Simulation summary

Sc2NiAs (Amm2), -2% biaxial strain in the (001) plane / DFT (r2SCAN) / unit cell dimension a 3.759 Å / lattice parameter b 3.631 Å / unit cell dimension c 10.08 Å / D_calc 5.395 g/cc / average nearest-neighbor distance ⟨d_NN⟩ 2.582 Å / minimum first-shell coordination distance d_min of Sc 2.673 Å
Sc4Se3STe2 (C2), -1% biaxial strain in the (010) plane / DFT (r2SCAN) / unit cell dimension a 6.553 Å / lattice parameter b 12.75 Å / unit cell dimension c 6.553 Å / D_calc 4.455 g/cc / average nearest-neighbor distance ⟨d_NN⟩ 2.666 Å / minimum first-shell coordination distance d_min of Te 2.889 Å
Li3Sn (Fm-3m), at 3 GPa / DFT (r2SCAN) / unit cell dimension a 6.386 Å / D_calc 3.559 g/cc / average nearest-neighbor distance ⟨d_NN⟩ 2.765 Å / average of the 8 shortest interatomic distances from the Sn site 2.765 Å
C54-titanium disilicide / DFT (r2SCAN) / unit cell dimension a 4.776 Å / lattice parameter b 8.217 Å / unit cell dimension c 8.533 Å / D_calc 4.127 g/cc / average nearest-neighbor distance ⟨d_NN⟩ 2.530 Å / minimum first-shell coordination distance d_min of Ti 2.549 Å; vs lab value: a = 4.8, b = 8.268, c = 8.552 Å (diffraction, on the paper's own axes), density 4 g/cm³ (orthorhombic)
CsLiGeF6 (No. 149), -1.5% biaxial strain in the (0001) plane / hybrid DFT (HSE06) / unit cell dimension a 5.151 Å / unit cell dimension c 6.573 Å / D_calc 3.589 g/cc / average nearest-neighbor distance ⟨d_NN⟩ 1.960 Å / minimum first-shell coordination distance d_min of F 1.804 Å / largest F–ligand distance in the first coordination shell 1.804 Å
Ga3AlP2As2 (Cmm2) / DFT (r2SCAN) / unit cell dimension a 7.864 Å / lattice parameter b 7.865 Å / unit cell dimension c 5.566 Å / D_calc 4.322 g/cc / average nearest-neighbor distance ⟨d_NN⟩ 2.394 Å
InAl2N3 (P-3m1), +3% uniaxial strain along [1-100] / DFT (r2SCAN) / unit cell dimension a 3.062 Å / unit cell dimension c 7.437 Å / D_calc 5.919 g/cc / average nearest-neighbor distance ⟨d_NN⟩ 2.083 Å / minimum first-shell coordination distance d_min of N 2.043 Å / largest N–ligand distance in the first coordination shell 2.297 Å
KZrAsO5 (No. 15) / DFT (r2SCAN) / unit cell dimension a 7.174 Å / lattice parameter b 9.436 Å / unit cell dimension c 7.626 Å / D_calc 4.059 g/cc / average nearest-neighbor distance ⟨d_NN⟩ 1.873 Å / interaxial angle β in the conventional cell 115.3 degrees